Computed values

Compound  Space group  Case  Theory  Remark  Result  observed
AlAsS2  P2/c, No. 13  under 6 GPa  r²SCAN  -  density of states within about 0.2 eV of the Fermi level 0.147 states/eV per atom  -
CaF2-type platinum dialuminide  -  ε_[111] = +2%, uniaxial  LDA  -  density of states within about 0.2 eV of the Fermi level 0.393 states/eV per atom; mean Fermi velocity 9.907 10⁵ m/s; energy relative to the unstrained cell 3.241 meV/atom; uniaxial stress, positive in tension 2.737 GPa  -
ε-Au3In  -  shear strain of +1.5% between the [010] and [100] directions  GGA-PBEsol  -  density of states within about 0.2 eV of the Fermi level 0.304 states/eV per atom; energy relative to the unstrained cell 0.516 meV/atom; shear stress 0.537 GPa  -
Mg3RuPd2Si3  P-62m, No. 189  -  HSE12s  -  density of states within about 0.2 eV of the Fermi level 0.358 states/eV per atom  -
La2Pt2CuAuZn4  P-4m2, No. 115  ε_[110] = +0.75%, uniaxial  r²SCAN  -  density of states within about 0.2 eV of the Fermi level 0.531 states/eV per atom; energy relative to the unstrained cell -0.068 meV/atom; uniaxial stress, positive in tension 0.005 GPa  -
V6PtAl  Pm-3, No. 200  -  HSE  -  density of states within about 0.2 eV of the Fermi level 0.502 states/eV per atom  -
A15 V3Sn  Pm-3n, No. 223  -  rSCAN  -  density of states within about 0.2 eV of the Fermi level 1.462 states/eV per atom  -
FeCu7  Fm-3m, No. 225  -  r²SCAN  not the ground state  density of states within about 0.2 eV of the Fermi level 0.827 states/eV per atom; spin polarisation near the Fermi level -64.41 %; largest spin moment on one atom 2.986 μB  -
Ni2AgCu2Al5  C2/m, No. 12  biaxially strained by +1.2% in the (010) plane  r²SCAN  -  density of states within about 0.2 eV of the Fermi level 0.276 states/eV per atom; mean in-plane stress, positive in tension 2.840 GPa  -
Hf2Co3Fe  R-3m, No. 166  -  GGA-PBEsol  -  density of states within about 0.2 eV of the Fermi level 1.080 states/eV per atom; spin polarisation near the Fermi level -19.20 %; largest spin moment on one atom 1.781 μB  -
tungsten monocarbide  P4/nmm, No. 129  biaxially strained by +1.5% in the (100) plane  MN15-L  -  density of states within about 0.2 eV of the Fermi level 0.460 states/eV per atom; mean Fermi velocity 7.483 10⁵ m/s  -
Sc4PtAg3  P4/mmm  -  AM05  -  density of states within about 0.2 eV of the Fermi level 0.813 states/eV per atom  -
face-centered cubic metallic rhodium  -  ε_[110] = -1%, uniaxial  HSE  -  density of states within about 0.2 eV of the Fermi level 0.890 states/eV per atom; mean Fermi velocity 7.994 10⁵ m/s  -
BeHgGe2N4  C222  -  r²SCAN  -  density of states within about 0.2 eV of the Fermi level 0.134 states/eV per atom  -
Pd3Al  Pm-3m  -  LAK  -  density of states within about 0.2 eV of the Fermi level 0.750 states/eV per atom; mean Fermi velocity 3.665 10⁵ m/s  -
Zr5WZn2  I4/mmm, No. 139  biaxially strained by -2% in the (110) plane  HSE03+SOC  -  density of states within about 0.2 eV of the Fermi level 0.952 states/eV per atom  -
Co3Al2  R-3m, No. 166  ε_[0001] = +1.6%, uniaxial  r²SCAN  -  density of states within about 0.2 eV of the Fermi level 0.620 states/eV per atom; spin polarisation near the Fermi level -39.13 %; largest spin moment on one atom 1.282 μB; energy relative to the unstrained cell 2.811 meV/atom; uniaxial stress, positive in tension 4.364 GPa  -
HfFeRhIn  F-43m  -  AM05  -  density of states within about 0.2 eV of the Fermi level 0.239 states/eV per atom; mean Fermi velocity 2.774 10⁵ m/s  -
Zr3In  P63/mmc  on the lattice of Ti3In  BLYP  -  density of states within about 0.2 eV of the Fermi level 0.797 states/eV per atom  -
Mn5CoNi  R3m, No. 160  biaxially strained by -1% in the (0001) plane  r2SCAN+rVV10  -  density of states within about 0.2 eV of the Fermi level 1.313 states/eV per atom; energy relative to the unstrained cell 4.239 meV/atom; mean in-plane stress, positive in tension -6.984 GPa  -
MnCoSi  P-62m, No. 189  -  HSE  -  density of states within about 0.2 eV of the Fermi level 0.252 states/eV per atom; spin polarisation near the Fermi level -47.71 %; largest spin moment on one atom 3.637 μB  MnCoSi (Pnma): ordered moment = 2.2 μB (for Mn, roughly, in the non-collinear state)
SrAg4  I4/mmm  -  AM05  -  density of states within about 0.2 eV of the Fermi level 0.352 states/eV per atom  -
RhAgNiAl5  P3m1, No. 156  under 2 GPa  GGA-PBEsol  -  density of states within about 0.2 eV of the Fermi level 0.228 states/eV per atom  -
TaTiNb5Pd  Immm, No. 71  -  BEEF-vdW  -  density of states within about 0.2 eV of the Fermi level 1.367 states/eV per atom  -
PtCuGaIn  F-43m, No. 216  -  HSE  -  density of states within about 0.2 eV of the Fermi level 0.203 states/eV per atom; mean Fermi velocity 13.14 10⁵ m/s; elastic constant C11 124.2 GPa; elastic constant C12 129.0 GPa; elastic constant C44 2.72 GPa  -
HfZr2CoNi2Al3  Amm2, No. 38  (001) biaxial strain, ε_∥ = +2%, ε_⊥ = 0  r2SCAN+SOC  -  density of states within about 0.2 eV of the Fermi level 0.649 states/eV per atom; energy relative to the unstrained cell 12.76 meV/atom; mean in-plane stress, positive in tension 6.234 GPa  -
Sr2IrPtGa4  Amm2, No. 38  biaxially strained by +0.75% in the (001) plane  MS-PBEl  -  density of states within about 0.2 eV of the Fermi level 0.422 states/eV per atom  -
LaAu4In3  P4/mmm, No. 123  -  LDA  -  density of states within about 0.2 eV of the Fermi level 0.503 states/eV per atom  -
Bi3S4  R-3m, No. 166  -  rVV10  -  density of states within about 0.2 eV of the Fermi level 0.361 states/eV per atom; elastic constant C11 59.89 GPa; elastic constant C12 60.91 GPa; elastic constant C13 28.79 GPa; elastic constant C33 39.44 GPa; elastic constant C44 19.19 GPa  -
Ir2TiGa  Fm-3m, No. 225  -  GGA-PBEsol  -  density of states within about 0.2 eV of the Fermi level 1.315 states/eV per atom; mean Fermi velocity 1.877 10⁵ m/s  -
SrTiNiAs2  I-4m2  -  r²SCAN  -  density of states within about 0.2 eV of the Fermi level 0.181 states/eV per atom; shear modulus (Hill average) 30.03 GPa; Young's modulus (Hill average) 78.93 GPa; elastic constant C11 132.4 GPa; elastic constant C12 47.98 GPa; elastic constant C13 48.15 GPa  -
Ba4Ni  Pm-3m, No. 221  -  WC  -  density of states within about 0.2 eV of the Fermi level 0.837 states/eV per atom  -